How well do first-principles methods describe CH5ClN6 (P21/c)?

### Volume
| source | value | notes |
|---|---|---|
| experiment | 10.51 Å³/atom | 153 K, diffraction |
| r2SCAN+rVV10 | 10.21 Å³/atom | calculated |